Benchmark for TlInSe2 (I4/mcm)

### Band gap
| source | value | notes |
|---|---|---|
| measured | 1.12 eV | thermal gap from electrical transport |
| measured | 1.2 eV | indirect |
| measured | 1.18 eV | 300 K, optical absorption edge |
| r2SCAN+rVV10 | 0.67 eV | calculated |
| GW (G0W0@PBE) | 0.94 eV | calculated |
| DD-r2SCANH with spin-orbit coupling | 1.03 eV | calculated |
| PBE | 0.74 eV | calculated |
| DD-RSH-CAM with spin-orbit coupling | 0.80 eV | calculated |
| PBEsol | 0.00 eV | calculated |
| HSE06+D3 | 0.93 eV | calculated |
| HSE06 | 0.83 eV | calculated |
| revPBE+D3(BJ) | 0.00 eV | calculated |
| LDA (VWN) | 0.00 eV | calculated |
| r2SCAN | 1.04 eV | calculated |
| PBE+D3 | 0.00 eV | calculated |
| LDA | 0.16 eV | calculated |

### C11
| source | value | notes |
|---|---|---|
| measured | 42.11 GPa | single crystal, ultrasonic pulse-echo overlap |
| r2SCAN | 43.31 GPa | calculated |
| PBE | 33.82 GPa | calculated |
| LDA | 55.03 GPa | calculated |
| PET-OMat-S (machine-learned potential) | 32.2 GPa | calculated |

### Volume
| source | value | notes |
|---|---|---|
| measured | 27.90 Å³/atom | diffraction |
| measured | 27.77 Å³/atom | diffraction |
| PET-OMat-S (machine-learned potential) | 29.85 Å³/atom | calculated |
| LDA | 24.73 Å³/atom | calculated |
| PET-OMAD-S (machine-learned potential) | 25.99 Å³/atom | calculated |
| PBE | 29.8 Å³/atom | calculated |
| r2SCAN | 28.82 Å³/atom | calculated |
| PET-MAD-S 1.6 (machine-learned potential) | 28.89 Å³/atom | calculated |
| MACE-MPA-0 (machine-learned potential) | 29.16 Å³/atom | calculated |
| HSE06+D3 | 26.56 Å³/atom | calculated |

### Density
| source | value | notes |
|---|---|---|
| measured | 7.18 g/cm³ | tetragonal, single crystal, 293 K |
| HSE06+D3 | 7.46 g/cm³ | calculated |
| LDA | 7.68 g/cm³ | calculated |

### Lattice constant a
| source | value | notes |
|---|---|---|
| measured | 8.075 Å | - |
| measured | 8.064 Å | diffraction |
| measured | 8.084 Å | TlSe type, 298 K, X-ray powder diffraction |
| LDA | 7.558 Å | calculated |

### C44
| source | value | notes |
|---|---|---|
| measured | 11.88 GPa | single crystal, ultrasonic pulse-echo overlap |
| PBE | 8.2 GPa | calculated |
| LDA | 15.61 GPa | calculated |
| PET-OMat-S (machine-learned potential) | 6.06 GPa | calculated |
| r2SCAN | 11.74 GPa | calculated |